According to PBEsol, Ag1 Li1 Sc2 Te4 (No. 46) has a hole mass (harmonic mean over directions) of 0.373 m_e.
According to evGW0@r²SCAN, As1 B6 N1 P4 (No. 156) has a computed smallest direct gap of 1.270 eV.
At the HSE06+D3(BJ) level, C₂₁H₁₂OSe₂ (No. 13) shows a hole mass (harmonic mean over directions) of 1.663 m_e.
At the PBEsol level, Zr2GeC MAX phase (P63/mmc) shows a lowest optical phonon at the zone centre (negative if imaginary) of 78.25 cm⁻¹.
At the r2SCAN level, Ag2 Bi3 In1 (No. 38) shows a formation energy of 0.15 eV per atom.
According to PBEsol, Co2Pt (Cmcm) (-3.6% uniaxial strain along [100], other dimensions held) has an energy relative to the unstrained cell of 20.55 meV/atom and a uniaxial stress, positive in tension of -15.71 GPa.
According to MS-B86bl, Co4 Ni1 Pd1 (No. 187) has a density of states within about 0.2 eV of the Fermi level of 0.639 states/eV per atom, a spin polarisation near the Fermi level of -52.34 % and a largest spin moment on one atom of 1.894 μB.
At the r2SCAN level, Ge3 Pd2 Pt4 (No. 38) (uniaxial strain ∥ [010]: +1%) shows a volume of 15.4 Å³ per atom.
At the r²SCAN+D3(BJ) level, C6H18N8O6Se2 (P-1) shows a volume of 9.1 Å³ per atom.
At the PBEsol level, Cd5Hg3S8 (P3m1) (P3m1 order with 12% unlike pairs) shows an onset of strong absorption (10 per μm) of 2.150 eV, a reflectance at 589 nm of 23.60 %, a refractive index at 589 nm of 2.807, an extinction coefficient at 589 nm of 0.451, a refractive index at 193 nm of 2.523 and an extinction coefficient at 193 nm of 1.940.
At the SOGGA11 level, Ce1 In1 Rh1 (No. 189) (+0.75% isotropic strain within the (0001) plane) shows a density of states within about 0.2 eV of the Fermi level of 1.469 states/eV per atom, an energy relative to the unstrained cell of 0.328 meV/atom and a mean in-plane stress, positive in tension of 0.762 GPa.
According to HSE06, Au5 Si1 Zn4 (No. 123) has a density of states within about 0.2 eV of the Fermi level of 0.211 states/eV per atom.
At the HSE06+D3 level, Br2 Cl4 Hf3 (No. 156) (-2.25% isotropic strain within the (0001) plane) shows a lattice constant a of 3.280 Å, a lattice constant c of 20.89 Å, a density of 7.145 g/cm³, a mean distance to the nearest neighbour of 2.595 Å, a shortest distance from Br to its first shell of neighbours of 2.676 Å and a longest distance from Br to its first shell of neighbours of 2.676 Å.
According to HISS, Al4 Co5 Pb1 (No. 123) has a density of states within about 0.2 eV of the Fermi level of 0.256 states/eV per atom, a spin polarisation near the Fermi level of -20.64 % and a largest spin moment on one atom of 1.917 μB.
According to HISS, Co4Pd3Ni3 (P3m1) (+2% uniaxial strain along [11-20], other dimensions held) has a computed band gap of 0.00 eV.
At the PBEsol level, Al1 Ta1 Ti1 (No. 194) shows a volume of 16.3 Å³ per atom.
At the PBEsol level, Co2 Sc4 Sn5 (No. 12) shows a density of states within about 0.4 eV of the Fermi level of 0.648 states/eV per atom.
According to HSE06+D3(BJ), C₁₀H₁₂O₈ (No. 2) (pressurized to 1.5 GPa) (remark: doubtful) has an electron effective mass of 4.98 electron masses.
At the PBEsol level, Al1 As1 In3 P3 (No. 8) shows a hole mass (harmonic mean over directions) of 0.162 m_e.
At the r2SCAN level, Bi1 Hf2 Sb1 Ti2 (No. 107) shows a lattice constant a of 3.987 Å, a lattice constant c of 15.62 Å, a density of 10.48 g/cm³ and a mean distance to the nearest neighbour of 2.862 Å.
At the PET-OMAD-S (machine-learned potential) level, Al3 In4 N7 (No. 160) shows a volume of 10.7 Å³ per atom.
At the PET-OMAD-S (machine-learned potential) level, Cu3 Ta1 (No. 225) shows a volume of 12.9 Å³ per atom.
At the HSE06 level, Al2 As2 In3 Sb3 (No. 8) ((001)-plane biaxial strain: +2%, cell clamped out of plane) shows a computed smallest direct gap of 0.603 eV, an energy relative to the unstrained cell of 9.578 meV/atom and a mean in-plane stress, positive in tension of 2.342 GPa.
Experimentally, ZrSe3 (P21/m) has a = 5.411, b = 3.749, c = 9.44 Å (on the paper's own axes). At the HSE06+D3 level, ZrSe₃ (zirconium triselenide) (No. 11) shows a lattice constant a of 5.400 Å, a lattice constant b of 3.747 Å, a lattice constant c of 9.641 Å, a density of 5.631 g/cm³, a mean distance to the nearest neighbour of 2.529 Å and a β of the conventional cell of 97.25 °.